First-principles data

Compound, Symmetry, Case, Method, Remark, Result, expt.
LaAuS₂, #58, -, HSE06, -, calculated smallest direct gap 2.461 eV, -
Ba2NI, P63/mmc, at 0.5 GPa, HISS+SOC, -, calculated smallest direct gap 2.331 eV, -
Hf3N4, R-3m, -, r²SCAN0, -, calculated smallest direct gap 3.472 eV, "Hf3N4 (I-43d): band gap 1.8 eV (at an unstated temperature, by x-ray absorption and emission)"
BeHgS2, Cm, -, mBJ, -, calculated smallest direct gap 2.069 eV, -
NaCdIrH₆, #216, at 2.5 GPa, HSE06, -, calculated smallest direct gap 5.182 eV, -
Cs₂HgTe₂, #139, -, GW (G0W0@PBEsol), -, calculated smallest direct gap 3.177 eV; median energy of the optical transitions 6.390 eV, -
Ca₃Ga₂O₆, #139, at 9 GPa, LDA, -, calculated smallest direct gap 2.868 eV, -
CaGe4O9, C2, -, HSE06, -, calculated smallest direct gap 5.183 eV, -
CdInPSe, #160, -, r2SCAN, -, calculated smallest direct gap 0.937 eV, -
NaCuHgHfSSe₃, #1, -, PBEsol0, -, calculated smallest direct gap 2.495 eV, -
ZnAl₂SiN₄, #121, -, DD-RSH-CAM, -, calculated smallest direct gap 5.687 eV, -
SrCaNCl, P-6m2, -, PBEsol, -, calculated smallest direct gap 2.130 eV, -
CsCl₂, #12, -, PBE0, -, calculated smallest direct gap 4.871 eV, -
HgGa4As4S, R3m, -, HSE06, -, calculated smallest direct gap 1.134 eV, -
KSrRhF6, P312, "+1.5% biaxial strain in the (11-20) plane, other dimensions held", RS-DDH, -, calculated smallest direct gap 7.394 eV, -
magnesium orthostannate (Mg₂SnO₄), #55, -, HSE06, -, calculated smallest direct gap 4.750 eV, -
Cd₃Hg₃Se₂Te₄, #8, +1.2% [010] uniaxial strain, CAM-B3LYP, -, calculated smallest direct gap 2.957 eV, -
RbCdInBr₆, #149, -, HSE06, -, calculated smallest direct gap 3.896 eV, -
Mg₄Se₃Te, #160, -, r2SCAN, -, calculated smallest direct gap 2.207 eV, -
MgH₄O₂I₂, #12, -, DD-r²SCANH, -, calculated smallest direct gap 6.574 eV, -
Ag₃AuTe₂, #155, -, vdW-DF3-opt2, -, calculated smallest direct gap 0.996 eV, "Ag3AuTe2 (cubic petzite, I4132): band gap 0.58 eV (powder, 300 K, UV-Vis-NIR diffuse reflectance)"
Mg₂PbGePAs₃, #1, keeping the Mg₂SnPbPAs₃ lattice, LDA, doubtful: the gap is so narrow that the bands may be crossed or inverted, calculated smallest direct gap 0.112 eV, -
CdHg₂Zn₂Te₅, #160, -, r2SCAN, -, calculated smallest direct gap 0.342 eV, -
InSb₂S, #2, keeping the InSb₂Se lattice, PBEsol, -, calculated smallest direct gap 0.630 eV, -
anatase-type TaNO, -, "(001) in-plane biaxial strain of -4.5%, no out-of-plane cell relaxation", LC-ωPBE, -, "calculated smallest direct gap 8.486 eV; energy relative to the unstrained cell 121.0 meV/atom; mean in-plane stress, positive in tension -35.73 GPa", "unstrained TaNO (C2/m): smallest direct gap 2.59 eV (powder, optical)"
InAl2N3, P3m1, -, r²SCAN-L, -, calculated smallest direct gap 1.321 eV, -
RbNaMgO₂, #15, -, GW (G0W0@HSE06), -, calculated smallest direct gap 5.464 eV, -
Mg₂Zn₂S₃Se, #160, -, HSE06, -, calculated smallest direct gap 2.897 eV, -
BeZn₂S₃, #44, -, r2SCAN, -, calculated smallest direct gap 3.523 eV, -
InAl₃Ga₃P₄Sb₃, #8, (001)-plane biaxial strain: -1.5%, HSE06, -, "calculated smallest direct gap 0.920 eV; energy relative to the unstrained cell 4.535 meV/atom; mean in-plane stress, positive in tension -2.006 GPa", -
ZnPbSn2P3Sb, P1, "+1% biaxial strain in the (100) plane, other dimensions held", HSE06, -, calculated smallest direct gap 1.106 eV, -
Na₂BaSnCl₆, #146, keeping the Na₂SrSnCl₆ lattice, HSE06, -, calculated smallest direct gap 4.747 eV, -